{"compound": "tetragonal tungsten(VI) oxytetrafluoride", "space_group": "I4, #79", "method": "rVV10", "lowest optical phonon at the zone centre (negative if imaginary) [cm⁻¹]": 102.0}
{"compound": "trigonal MgSn2Te3", "space_group": "P-3m1, #164", "method": "MACE-MPA-0 (machine-learned potential)", "remark": "without LO-TO splitting", "highest zone-center phonon [cm⁻¹]": 194}
{"compound": "rhombohedral ordered CdS0.4Se0.6", "space_group": "R3m, #160", "system": "+1% (0001) biaxial strain", "method": "r2SCAN", "volume [Å³ per atom]": 27.7}
{"compound": "Rb2K3NaO2Te", "space_group": "Pmm2", "method": "PBEsol", "remark": "doubtful", "static dielectric constant": 7.7}
{"compound": "rutile CrO2", "space_group": "P42/mnm", "method": "HSE06", "remark": "not the ground state; doubtful", "theoretical smallest direct gap [eV]": 1.445}
{"compound": "hexagonal xenon", "space_group": "P6_3/mmc, #194", "system": "pressure: 4.5 GPa", "method": "HSE06+D3", "theoretical band gap [eV]": 7.73, "experiment": "Xe (solid) at ambient pressure: band gap 9.28 eV (ionization to conduction band bottom)"}
{"compound": "BeZnCd4Te6", "space_group": "Cm", "method": "r2SCAN", "formation energy [eV per atom]": -0.54}
{"compound": "triclinic Hf2S4Br3Cl", "space_group": "P1, #1", "method": "SevenNet-0+D3(BJ) (machine-learned potential)", "remark": "without LO-TO splitting", "highest zone-center phonon [cm⁻¹]": 526}
{"compound": "trigonal In8P4As3Sb", "space_group": "P3m1, #156", "method": "LDA", "formation energy [eV per atom]": -0.17}
{"compound": "rhombohedral Ca2Zn3S4Te", "space_group": "R3m, #160", "method": "PBEsol", "volume [Å³ per atom]": 24.6}
{"compound": "cubic MnCo2Sn", "space_group": "Fm-3m, #225", "system": "uniaxial ε_[110] = +3%, ε⊥ = 0", "method": "LDA", "magnetic moment [μB per atom]": 1.25, "experiment": "unstrained MnCo2Sn (Fm-3m): saturation moment per atom 1.27 μB"}
{"compound": "Ga4BP5", "space_group": "I-4", "system": "on the lattice of Ga4BAs5", "method": "LDA", "theoretical band gap [eV]": 1.25}
{"compound": "Heusler FeCo2Ga", "system": "uniaxial ε_[111] = +1.5%, ε⊥ = 0", "method": "rSCAN", "density of states within about 0.2 eV of the Fermi level [states/eV per atom]": 0.428, "mean Fermi velocity [10⁵ m/s]": 4.647, "spin polarisation near the Fermi level [%]": -13.63, "largest spin moment on one atom [μB]": 2.934}
{"compound": "SrPb2O2I2", "space_group": "C2/m", "system": "+3% biaxial strain in the (001) plane", "method": "r2SCAN+rVV10", "lattice constant a [Å]": 13.81, "lattice constant b [Å]": 4.225, "lattice constant c [Å]": 8.709, "density [g/cm³]": 6.426, "mean distance to the nearest neighbour [Å]": 2.558, "shortest distance from I to its first shell of neighbours [Å]": 3.250}
{"compound": "tetragonal CuGa3P2Se2", "space_group": "P-4m2, #115", "method": "PBEsol", "hole mass (harmonic mean over directions) [m_e]": 0.188, "shear modulus (Hill average) [GPa]": 39.65, "Young's modulus (Hill average) [GPa]": 101.7, "elastic constant C11 [GPa]": 139.7, "elastic constant C12 [GPa]": 33.74}
{"compound": "Sr3Al2O6", "space_group": "I4/mmm", "method": "mTASK", "theoretical band gap [eV]": 4.34, "experiment": "Sr3Al2O6 (Pa-3): band gap 6.3 eV"}
{"compound": "monoclinic ZnPb2SnTe4", "space_group": "P2/m, #10", "method": "HSE06", "formation energy [eV per atom]": -0.34}
{"compound": "rhombohedral Ga3Al2P2Sb3", "space_group": "R3m, #160", "method": "SCAN+rVV10", "remark": "doubtful", "electron effective mass [electron masses]": 0.38}
{"compound": "GeAsSe", "space_group": "Pnna", "system": "+1.5% biaxial strain in the (001) plane", "method": "r2SCAN+D3(BJ)", "lattice constant a [Å]": 5.158, "lattice constant b [Å]": 10.34, "lattice constant c [Å]": 11.74, "density [g/cm³]": 4.809, "mean distance to the nearest neighbour [Å]": 2.401, "shortest distance from Se to its first shell of neighbours [Å]": 2.364, "experiment": "GeAsSe (Pnna): a = 5.062, b = 10.117, c = 11.687 Å (diffraction, on the paper's own axes); unstrained GeAsSe (Pnna): density 5.03 g/cm³ (X-ray density, X-ray diffraction)"}
{"compound": "trigonal Bi2STeF2", "space_group": "P3m1, #156", "method": "rVV10", "electron effective mass [electron masses]": 0.47}
{"compound": "Pd5Ag3", "space_group": "Cmmm", "system": "-0.8% uniaxial strain along [010]", "method": "PET-OMAD-S (machine-learned potential)", "lowest optical phonon at the zone centre (negative if imaginary) [cm⁻¹]": 89.33}
{"compound": "hexagonal MgAl2B6", "space_group": "P6/mmm, #191", "method": "rSCAN", "volume [Å³ per atom]": 8.6}
{"compound": "Ga2Al2N3P", "space_group": "Cmm2", "system": "+1% biaxial strain in the (001) plane", "method": "TPSSh", "theoretical band gap [eV]": 0.75}
{"compound": "1T-hafnium(IV) selenide", "method": "rev-vdW-DF2", "remark": "without LO-TO splitting", "highest zone-center phonon [cm⁻¹]": 214}
{"compound": "rock-salt SrO", "space_group": "Fm-3m", "system": "+0.75% uniaxial strain along [001]", "method": "rigid-ion Morse (force field)", "energy relative to the unstrained cell [meV/atom]": 0.471, "uniaxial stress, positive in tension [GPa]": 1.165}
{"compound": "tetragonal ScZr2ZnN", "space_group": "P4/mmm, #123", "method": "r2SCAN+D3(BJ)+SOC", "volume [Å³ per atom]": 16.9}
{"compound": "tetragonal MgCdSn2Bi4", "space_group": "I-4, #82", "method": "PBEsol", "formation energy [eV per atom]": 0.07}
{"compound": "monoclinic PNO", "space_group": "Cc, #9", "system": "+3% (001) biaxial strain", "method": "HSE12s", "theoretical smallest direct gap [eV]": 7.293}
{"compound": "tetragonal Ca2Ag", "space_group": "I4/mcm, #140", "method": "PBEsol", "volume [Å³ per atom]": 29.7}
{"compound": "α-AgGaO2", "space_group": "R-3m", "system": "+1.5% shear strain between [11-20] and [0001]", "method": "PET-OMAD-S+D3(BJ) (machine-learned potential)", "energy relative to the unstrained cell [meV/atom]": 0.093, "shear stress [GPa]": 0.167}
{"compound": "triclinic CdAl2SeTe3", "space_group": "P1, #1", "method": "LDA", "volume [Å³ per atom]": 29.4}
{"compound": "trigonal ordered Sc0.5Al0.5N", "space_group": "P3m1, #156", "system": "pressure: 2.5 GPa", "method": "HSE06", "theoretical band gap [eV]": 4.47}